DFT results

Q: What does HSE06 hybrid DFT give for Sc₄SnAsTe₂ [P2/m]?
A: The computed E_g is 0.00 eV.

Task: estimate the r2SCAN meta-GGA result for MnRu5Ga4 [P4/mmm] (on the lattice of MnCo5Ga4).
Answer: computed E_g 0.00 eV

Q: What does HSE06 hybrid DFT give for CuP₂MoSe₆ [C2]?
A: The computed E_g is 1.16 eV.

Task: estimate the HSE12s result for Sn₄SSe₃ [C2/m] (-0.8% strain applied along the [001] axis).
Answer: computed E_g 0.00 eV
Measurements on unstrained Sn4SSe3 (alloy, Pnma) find a band gap of 0.94 eV (300 K).